crystal, symmetry, case, functional, remark, result, experiment
theta-Al2O3, C2/m, "(100) surface, 11.6 Å film", PBE0@PBE, -, computed Eg 6.83 eV, "bulk Al2O3 (θ, C2/m): band gap = 7.4 eV"
cubic ZrPtSn(110) slab, F-43m, d_slab = 6.8 Å, DFT-PBE, -, computed Eg 0.00 eV, -
tetragonal Cs2InBiBr4Cl2, I4/mmm, -, DFT-PBE, -, formation energy from the elements -1.36 eV/atom, -
alpha-quartz GeO2(0001) slab, P3_121, d_slab = 5.8 Å, DFT (LDA), -, computed smallest direct gap 1.969 eV, "bulk GeO2 (hexagonal, quartz type, P3121): band gap = 6.6 eV"
orthorhombic Sc2InN3, Immm, "substitutional Zr impurity at the Sc site (ZrSc), 1/10 substitution", DFT-PBEsol, -, a-axis length 3.219 Å; b 4.545 Å; cell length c 9.617 Å; mean dopant-site bond length (CN = 6) 2.237 Å; ΔV_atom/V_atom 0.495 %, -
tetragonal Pd5CdAs, P4/mmm, "substitutional Si impurity at the As site (SiAs), 1/4 substitution", DFT-r2SCAN, -, density of states within about 0.4 eV of the Fermi energy 0.370 states/eV per atom, -
ilmenite-type MgSnO3, -, -, revTPSS, -, computed smallest direct gap 3.029 eV, -
orthorhombic ordered AlP0.25As0.75, Pmm2, -, DFT (LDA), -, computed widest DOS gap near the Fermi level EF 1.240 eV; computed electronic gap between occupied and empty levels 1.240 eV, -
ScNi6C2S2, Pm, -, DFT (LDA), -, V/N 12.2 A^3/atom, -
ScInGaAlO6, R3, -, DFT-PBEsol, -, εs 15.6, -
trigonal ordered Si0.5Sn0.5, P3m1, "neutral vacancy on the Sn sublattice (VSn) (next to 4 Sn), 24 atoms/cell", DFT (LDA), -, average outward relaxation of the first-neighbor shell around the defect -0.555 Å; greatest distance moved by any host atom 0.607 Å, -
PbZnS2, Cm, "(010) surface, 7.5 Å film", DFT-PBEsol, "doubtful: the cells may differ in a second way, such as a distortion that only some of them made, so their differences needn't come from the stated change", VBM depth below vacuum 5.30 eV, -
tetragonal ordered Hf0.5Ti0.5O2, I4_1md, -, MACE-MPA-0+D3(BJ) (machine-learned potential), -, formation energy from the elements -3.47 eV/atom, "HfTiO4 (orthorhombic alpha-PbO2 type, disordered, Pbcn): formation enthalpy = -2034 kJ/mol (powder, 298 K, oxide-melt solution calorimetry with tabulated oxide enthalpies)"
monoclinic WSSe, Cm, "ultrathin sheet, layer count 2", PBE+D3(BJ), -, cleavage energy Ecl 0.57 J m⁻², -
rhombohedral Zn2PI, R3m, "ultrathin sheet, layer count 3", rev-vdW-DF2, doubtful: the result may have an error that comes from the set-up or the analysis, VBM depth below vacuum 4.18 eV, -
trigonal Ge6SiC, P3m1, -, DFT-PBEsol, -, density of states within about 0.2 eV of the Fermi energy 0.077 states/eV per atom, -